r²SCAN+rVV10 gives tantalum iron zinc germanide (Ta2Fe4ZnGe) in P4/mmm a mean atomic volume of 13 Å^3/atom.
r²SCAN gives potassium bismuth vanadium oxide (KBi2VO6) in R3 a density of 6.55 g/cc, an energy relative to competing phases of 149 meV atom⁻¹ and an atomisation energy per atom of 4.52 eV per atom.
r²SCAN+rVV10 predicts that Zn2AlPS2 in Imm2 has a net magnetization of 0.0 μ_B/atom.
r²SCAN, averaged at 300 K gives YCuS2 in Pnma an average hole effective mass of 1.35 m₀.
G0W0@r²SCAN (with r²SCAN's spin-orbit coupling added) gives barium gallium tin hydride (BaGaSnH) in P3m1 a calculated min. direct gap (G0W0, incl. SOC) of 0.66 eV and a calculated difference between the direct and fundamental band gaps (G0W0+SOC) of 0.00 eV.
r²SCAN+rVV10 predicts that thallium lead iodide (TlPbI3) in Cmcm has an effective mass of electrons of 0.37 m₀.
GGA-PBEsol gives the La-Th compound La3Th in P4/mmm a ρ(300 K) for 8 nm × 8 nm wire of 94.3 μΩ cm.
r²SCAN, of the electrons alone, at long wavelengths predicts that In3Sn4P3S4 in P1 has a refractive index n of 3.439 and a birefringence of 0.136.
r²SCAN+rVV10 predicts that Li8BaCd in R3m has a formation energy of 0.0 eV per atom.
r²SCAN+rVV10 predicts that LiTcSn4 in I4/mcm has a hyperbolic bandwidth of 0.00 eV, a CIELAB chroma of 5, a CIE L* of 75, a red–green coordinate a* of -2, a CIELAB b* of -4 and a lowest plasma energy Ep over electric-field directions of 2.86 eV.
HSE gives thallium strontium fluoride (Tl2SrF4) in I4/mmm an ion-clamped dielectric constant of 2.82, a lowest optical phonon frequency of 36 cm^-1 and a maximum vibrational wavenumber of 349 cm^-1.
r²SCAN+rVV10 predicts that rubidium mercury bromide (RbHgBr3) in Pnma has an effective mass of electrons of 0.68 m₀.
r²SCAN predicts that marcasite RhN2 has a calculated band gap Eg of 0.0 eV.
r²SCAN+rVV10 predicts that rhenium tin arsenide (Re3SnAs6) in R-3m has a density of 10.78 g/cc, an energy relative to competing phases of 21 meV atom⁻¹ and an atomisation energy per atom of 4.67 eV per atom.
GW (G0W0@r²SCAN) predicts that Nb2SeSI2 in Imm2 has a calculated band gap Eg of 0.9 eV.
Boltzmann equation in PET-MAD (on a structure that the potential relaxed and DFT didn't) predicts that strontium rhodium oxide (SrRh2O4) in P2/m (temperature: 300) has an average lattice thermal conductivity at 300 K from the Boltzmann transport equation with a machine-learned potential of 16.50 W/(m K), a lattice thermal conductivity along the most conductive direction at 300 K from the Boltzmann transport equation with a machine-learned potential of 25.30 W/(m K), a LTC in the most thermally resistive direction at 300 K from the phonon Boltzmann equation with MLIP force constants of 6.50 W/(m K), a κph anisotropy ratio (max/min, 300 K, MLFF + BTE) of 3.92, an average isotopically pure lattice thermal conductivity at 300 K (BTE, machine-learning potential) of 16.60 W/(m K) and an average phonon linewidth as a percentage of frequency at 300 K from a BTE calculation with a machine learning potential (MLP) of 1.0 %.
r²SCAN+rVV10 gives the Mg-Ni-Sn compound Mg2NiSn in Fm-3m a density of 5.30 g/cc, an atomisation energy per atom of 2.99 eV per atom and a D(EF) of 0.408 per eV per atom.
r²SCAN+rVV10 gives KNbB2O6 in Cm a density of 3.04 g/cc, an energy relative to competing phases of 39 meV atom⁻¹ and an atomisation energy per atom of 6.45 eV per atom.
r²SCAN+rVV10 gives InSb2S4Cl in P21/m an electron DOS mass of 0.78 m₀, a minimum directional electron effective mass of 0.25 m₀, a maximum directional electron effective mass of 10.07 m₀, an energy separation to the next conduction band at the CBM of 0.72 eV, a DOS effective mass md* for holes of 2.17 m₀ and a mh* along the lightest direction of 1.15 m₀.
scattering in proportion to the density of states in r²SCAN predicts that Li2TbTl in Fm-3m (temperature: 300) has a thermoelectric power of the undoped compound at 300 K, with relaxation time inversely proportional to the density of states of 13 uV/K.
r²SCAN predicts that Sc2(CN2)3 in P6/mmm has a net magnetization of 0.0 μ_B/atom.
r²SCAN+rVV10 predicts that NaMgF3 in Pm-3m has a formation energy of -3.5 eV per atom. Experimentally, NaMgF3 (Pnma) has a formation enthalpy of -1716 kJ/mol (298 K).
r²SCAN predicts that CsS2O4 in P21/c has a highest zone-centre vibrational wavenumber excluding the longitudinal-optical (LO) shift of 1314 cm^-1, a dominant Raman peak position (120–400 cm⁻¹ window) of 228 cm^-1, a Raman efficiency of the most intense line between 120 and 400 cm⁻¹ of 75.9 10⁻⁹ per cm and steradian, a total Raman scattering efficiency in the 120–400 cm⁻¹ range (excluding LO modes) of 209.0 10⁻⁹ per cm and steradian and a fraction of the full spectrum's integrated Raman intensity due to the strongest line from 120 to 400 cm⁻¹ of 9 %.
r²SCAN+rVV10 gives calcium palladium hydride (Ca3Pd2H7) in I4/mmm a formation energy of -0.6 eV per atom.
r²SCAN with independent particles and HSE06's gap, where absorption reaches 1 per μm predicts that columbite-type ZrTi2O6 has a photon energy at which the absorption coefficient reaches 1 μm⁻¹ of 4.91 eV.
HSE gives strontium gallium tin oxide (SrGa2SnO6) in C2/m a calculated smallest direct gap of 5.08 eV, a density of 5.26 g/cc and an energy relative to competing phases of 65 meV atom⁻¹.
evGW0 from r²SCAN predicts that AlSnO(BO3) in Pnma has an evGW0 direct band gap of 4.62 eV. As measured, it has a band gap of 3.69 eV (powder, UV/Vis diffuse reflectance).
r²SCAN, quasi-harmonic to first order gives CaHF in F-43m a r²SCAN orientation-averaged coefficient of linear thermal expansion at 300 K of 18.8 ppm/K and a r2SCAN-calculated mean Grüneisen constant at 300 K of 1.65.
r²SCAN+rVV10 gives Hg3Ta2(SO4)F10 in Fdd2 a calculated band gap Eg of 3.0 eV.
phonons alone in PBEsol, at 300 K gives ScRh2In in P4/mmm an electron mean free path at 300 K of 14.7 nm.
PBEsol with the coupling to phonons gives magnesium boride (Mg3B4) in Immm a γ of 3.68 mJ/(mol K²).
HSE gives Na2ZnSiSe4 in I-4 a calculated smallest direct gap of 3.26 eV.